Simulation summary

Experimentally, unstrained SiO2 (C2/c) has a volume of 11.39 Å³/atom (diffraction). According to Vashishta (force field), coesite (SiO2) (+0.8% biaxial strain in the (010) plane) has a mean atomic volume of 11.9 Å³/atom.
Experiment gives C3H5Cl5NNb (Pna21) a volume of 18.20 Å³/atom (293 K, diffraction). At the r²SCAN+rVV10 level, C3H5Cl5NNb (space group Pna21) shows a mean atomic volume of 16.9 Å³/atom.